Simulation summary

Calculations on Pb4SnS5 (C2/m) with DFT (PBEsol) yield a mean distance from S to its 6 nearest neighbours of 2.935 Å.
With DFT (PBE), we obtain for the PtNiSn2 (010) surface (Pnnm) (14.2 Å thick layer) a work function of 4.25 eV.
With DFT (PBEsol), we obtain for fluorite-type MgF2 a static dielectric constant of 9.8. Experimentally, MgF2 (P42/mnm) has a static permittivity of 5.1 (hundreds of MHz to tens of GHz).
With PET-MAD-S 1.6 (machine-learned potential), we obtain for Hg6MgZnS6Se2 (Cm) a bulk modulus of 54 GPa.
Calculations on the (100) surface of HfGeO4 (Cmmm) (9.8 Å film) with DFT (PBE) yield a mean distance to the nearest neighbour of 1.927 Å, a distance between the film's outermost nuclei of 9.236 Å and a shortest distance between two atoms of 1.825 Å.
Calculations on the Rb2S3 (100) surface (Cmc21) (11.0 Å thick layer) with DFT (PBE) (remark: doubtful: it includes the strain energy of another functional's geometry) yield a surface energy of 0.28 J/m2.
Calculations on AsSbSe2Te (R3m) with PBE+D3(BJ) yield a formation energy of -0.12 eV/atom.
Calculations on a (110) thin film of MgZnO2 (thickness ≈ 8 Å, indexed as {100} in the underlying cubic cell, Ge substituted for the outermost Zn) with DFT (LDA) yield an electron affinity of 2.27 eV.
Calculations on KO3Br (R3m) with hybrid DFT (HSE06) yield a calculated band gap of 5.60 eV.
Calculations on the In2NAs (11-20) surface (P3m1) (3.9 Å thick layer) with PBE+D4 yield an ionization energy of 5.10 eV.
With DFT (PBEsol), we obtain for the MnBi (10-10) surface (P63/mmc) (11.2 Å thick layer) a net magnetic moment of 1.79 μB/atom.
With HSE06@PBE, we obtain for the zinc-blende GaN (110) surface (9.6 Å thick layer) (remark: doubtful: the step to a band edge, which was taken from another method's bands, may not hold here) an ionization energy of 6.65 eV. As measured, GaN (P63mc) has an ionisation energy of 7.5 eV (p-type; sum of electron affinity and band gap).
Calculations on a 2D slab of GaNbS2Se2 (Pm) (2-layer stack) with PBE+D3(BJ) yield a cleavage energy of 0.43 J/m2.
Calculations on the (10-10) surface of Mo3TlTe3 (P63/m) (8.2 Å film) with DFT (PBEsol) yield a work function of 3.69 eV.
Calculations on a neutral Al-on-Bi antisite in rhombohedral BiAlO3 (40-atom cell) with HSE06@PBE yield a calculated widest gap near the Fermi level of 4.226 eV and a calculated gap between filled and empty levels of 4.226 eV.
Calculations on MgCdSnGeO6 (R3) with RPBE yield a hole mass (harmonic mean over directions) of 2.865 m_e and an energy of mixing from MgCdSn2O6 and MgCdGe2O6 in the R3 structure of 9.107 meV/atom.
Calculations on IrPd (P4/mmm) with DFT (PBEsol) yield a volume of 14.3 Å³/atom.
With DFT (PBEsol), we obtain for vanadium incorporated on the tin sublattice (site 1 of 3) in Sn3Ge2SiN8 (Pm) (16.7% V substitution) a net spin moment of the cell of 0.924 μB and a largest spin moment on one atom of 0.781 μB.
With PET-MAD-S 1.6 (machine-learned potential), we obtain for AgCuIn4 (I422) a formation energy of -0.01 eV/atom.
With optB88-vdW, we obtain for neutral antisite antimony on the gallium sublattice (Sb_Ga) in GaAlSb2 (R3m) (vs. pure elements, 28 atoms/cell) (remark: doubtful: it includes the strain energy of another functional's geometry) a formation energy of 2.19 eV.
With DFT (PBEsol), we obtain for ScAlN2 (Cmmm) (biaxially strained by +1.6% in the (110) plane ({100} in cubic notation)) a lattice constant a of 4.254 Å, a lattice constant b of 4.363 Å and a lattice constant c of 4.384 Å.
With DFT (LDA), we obtain for a 2D slab of BiSbTe3 (P2/m) (number of layers: 1) (remark: doubtful: differences from other cells or methods may come from unequal k-meshes, smearings or other settings) a cleavage energy of 0.38 J/m2.
Calculations on the LiZrTa (10-10) surface (P63/mmc) (8.2 Å thick layer) with DFT (PBE) yield a surface energy of 1.32 J/m2.
With r2SCAN+rVV10, we obtain for C (Fmmm) a lattice constant a of 2.458 Å, a lattice constant b of 4.255 Å, a lattice constant c of 6.704 Å, a density of 2.276 g/cm³, a mean distance to the nearest neighbour of 1.418 Å and a mean spacing of the layers of 3.352 Å. When it is measured, a = 2.456, b = 4.254, c = 6.696 Å (diffraction, on the paper's own axes). When C (phase not stated) is measured, the density is 3.52 g/cm³ (single crystal, 298 K, listed as crystal).
With DFT (PBE), we obtain for the (11-20) surface of InGaNAs (P3m1) (5.6 Å film) an ionization energy of 5.06 eV.
With MACE-MPA-0 (machine-learned potential), we obtain for the CdHgSTe (11-20) surface (R3m) (6.6 Å thick layer) a surface energy of 0.13 J/m2.
Calculations on the InSb-I (110) surface (6.9 Å thick layer) with DFT (PBE) yield an electron affinity of 4.41 eV. As measured, it has an electron affinity of 4.59 eV (single crystal, (110) face, photoelectric threshold minus gap).
With DFT (r2SCAN), we obtain for N substituting for C (site 4 of 8) in Mo3Si5C8 (P3m1) (4.17% N) a lattice constant a of 3.086 Å, a lattice constant c of 21.82 Å, a mean distance from the doped site to its 4 nearest neighbours of 1.939 Å and a change in volume per atom of -0.585 %.
With DFT (PBE), we obtain for phosphorus incorporated on the oxygen sublattice (P_O) (site 1 of 2) in Mg2GeO4 (P-3m1) (1/16 substitution) a net spin moment of the cell of 0.998 μB and a largest spin moment on one atom of 0.301 μB.
With r2SCAN+D3(BJ), we obtain for CdMgAl2Ga2O8 (Imm2) (remark: doubtful: it includes the strain energy of another functional's geometry) a formation energy of -2.55 eV/atom.
Calculations on nitrogen incorporated on the oxygen sublattice (N_O) in calcite-type InBO3 (4.17% N substitution) with DFT (LDA) yield a calculated gap between filled and empty levels of 0.872 eV.
With PET-OMAD-S (machine-learned potential), we obtain for GeSi3C6 (Cm) a bulk modulus of 180 GPa.